HSEsol predicts that V<sub>Se</sub><sup>×</sup> (next to 1 Mg, 3 Pb and 2 Sn) in Mg1 Pb2 Se4 Sn1 (space group P-1, no. 2) (32 atoms per supercell) has a computed largest gap near E<sub>F</sub> of 0.724 eV and a computed gap between the highest occupied and lowest unoccupied levels of 0.724 eV.

r2SCAN+rVV10 predicts that Zn substituting for W in monoclinic wolframite-type CuWO4 (space group P2/c) (1 in 4) (remark: not the ground state) has a computed largest gap near E<sub>F</sub> of 1.661 eV and a computed gap between the highest occupied and lowest unoccupied levels of 0.178 eV. In the lab, undoped CuWO4 (triclinic, wolframite-related, P-1) shows a band gap of 2.3 eV (300 K, optical absorption).